Computed values

| Compound | Space group | Method | Result | experimental value |
|---|---|---|---|---|
| D019 Fe<sub>3</sub>Ge | P6<sub>3</sub>/mmc | r2SCAN | near-Fermi-level density of states (DOS, window half-width ≈ 0.2 eV) 0.537 states/eV per atom; spin polarization around the Fermi energy -14.16 %; max. atomic spin moment m<sub>s</sub> 2.483 μB | ordered moment 2 μB (hexagonal kagome, Mn3Sn type, for Fe) |
| cubic IrZn<sub>7</sub> | Fm-3m | mBEEF | near-Fermi-level density of states (DOS, window half-width ≈ 0.2 eV) 0.417 states/eV per atom | - |